Simulation summary

Q: What does r2SCAN give for HfSi3 (hafnium silicide) in I4/mmm?
A: The density ρ is 7.05 g/cm^3, the formation energy ΔE_cp relative to the most competing phases is 389 meV per atom, the E_coh per atom is 5.13 eV per atom and the density of states at the Fermi level is 0.43 per eV per atom.

Task: estimate the r2SCAN+rVV10 result for MoMn3As3 (molybdenum manganese arsenide) in C2/m.
Answer: site magnetic moment (max.) 3.86 Bohr magnetons, saturation magnetic polarisation J_s 0.00 T, magnitude of the spin polarization at the Fermi level 3 % and energy advantage of parallel spin alignment over the best alternative arrangement -43 meV per magnetic atom

Task: estimate the r2SCAN result for NaMn2P2 (sodium manganese phosphide) in P-3m1.
Answer: V/N 19.2 Å³/atom

Q: What does r2SCAN+rVV10 give for SnGeO in Ama2?
A: The E_f is -0.91 eV per atom.

Q: What does r2SCAN give for a (102) slab of intermetallic NbRe2Rh5 in Pmmn?
A: The surface energy is 2.84 J/m².

Task: estimate the HSE06 result for AgScO2 in R-3m.
Answer: calculated minimum vertical gap between the valence and conduction bands 3.87 eV and calculated band-gap energy (incl. SOC) 2.76 eV
Experiment gives AgScO2 (R-3m) an optical gap of 3.8 eV (powder, diffuse reflectance).

Task: estimate the r2SCAN result for MoN (molybdenum mononitride) in P3m1.
Answer: density ρ 9.13 g/cm^3, E_coh per atom 5.71 eV per atom and density of states at the Fermi level 0.42 per eV per atom
Experimentally, MoN (hexagonal) has a density of 9.18 g/cm³ (theoretical density).

Q: What does r2SCAN give for Be2SiON2 in Cmc2_1?
A: The calculated minimum vertical gap between the valence and conduction bands is 6.81 eV.

Q: What does r2SCAN+U give for Cu3WO5 (copper tungsten oxide) in Aem2 (remark: the magnetic order is undecided)?
A: The net spin moment is 0.11 μ_B/atom.

Task: estimate the r2SCAN+U result for Ni6SiO8 in Fm-3m.
Answer: net spin moment 0.00 μ_B/atom

Q: What does r2SCAN give for Ti2Al7ZnCu10Se20 in I-4?
A: The modulus of rigidity is 26 GPa and the elastic modulus is 70 GPa.

Q: What does r2SCAN+rVV10 give for NdMgTe3 in Pbcm (no spin)?
A: The E_f is -1.19 eV per atom.

Q: What does r2SCAN+rVV10 give for LaBiSnS5 (lanthanum bismuth tin sulfide) in Pmc2_1?
A: The density ρ is 5.79 g/cm^3, the formation energy ΔE_cp relative to the most competing phases is 34 meV per atom and the E_coh per atom is 4.32 eV per atom.

Task: estimate the r2SCAN result for YScO3 in Pnma.
Answer: V/N 12.2 Å³/atom

Q: What does r2SCAN give for intermetallic YPaFe4 in F-43m?
A: The bulk elastic modulus is 104 GPa.

Q: What does the RPA on formation and cohesion (on r2SCAN's orbitals) give for CaAlF5 (calcium pentafluoroaluminate) in Cmcm?
A: The RPA-calculated E_form is -3.95 eV per atom and the RPA cohesive energy is 5.15 eV per atom.